DFT results

Within HSE06 with spin-orbit coupling, CsZn₄As₃ in P4/mmm is found to have a calculated band gap of 0.44 eV.

Within DFT-HSE06, Na4BaO3 in Imm2 is found to have a calculated band gap of 3.06 eV.

Within DFT-HSE06, BaLaSbO₄ in I4mm is found to have a calculated band gap of 2.44 eV.

AgHg₂InSe₄ in I4̄ was studied in DFT-HSE06, where its calculated band gap equals 0.36 eV.

KRhHg3 in Pm-3m was studied in DFT-PBE, where its calculated band gap equals 0.00 eV.

Within DFT-r2SCAN, CsTi₂F₉ in Imma is found to have a calculated band gap of 3.57 eV.

Within DFT-r2SCAN, K₄MnPtS₄ in C2/c is found to have a calculated band gap of 1.92 eV.

In the lab, CrVO4 (phase II) shows a band gap of 2.6 eV. chromium vanadate in Cmmm was studied in DFT-r2SCAN, where its calculated band gap equals 0.00 eV.

Within r2SCAN+rVV10, HgCdSe₂ in I4̄2d is found to have a calculated band gap of 0.16 eV.

Within DFT-r2SCAN, Hf7Ti2P in Cmcm (no spin) is found to have a calculated band gap of 0.00 eV.

In the lab, CuNbN2 (R-3m) shows an optical gap of 1.3 eV (optical absorption onset). Within DFT-HSE06, CuNbN₂ in R3̄m is found to have a calculated band gap of 1.17 eV.

Au₂ICl in I4₁md was studied in DFT-HSE06, where its calculated band gap equals 2.68 eV.

Fe3Pt in P63/mmc was studied in DFT-r2SCAN, where its calculated band gap equals 0.00 eV.

Within HSE06 with spin-orbit coupling, TlLuMg3S5 in Pmm2 is found to have a calculated band gap of 2.04 eV.

Experiment gives AlPO4 (phase not stated) an optical gap of 8.1 eV. CrVO4-type aluminum phosphate was studied in DFT-r2SCAN, where its calculated band gap equals 6.14 eV.

Within DFT-r2SCAN, Tm₂O₂Te in P3̄m1 (remark: 4f levels left out) is found to have a calculated band gap of 0.72 eV.